Ba2Sc2O5 [P4/mmm] (at p = 6 GPa) was studied in PBEsol, where its volume equals 15 Å³/atom.
ZnAu [P-3m1] (SL with (m, n) = (3, 3)) was studied in PBEsol, where its volume equals 16 Å³/atom. In the lab, ZnAu (Pm-3m) shows a volume of 16.23 Å³/atom (diffraction).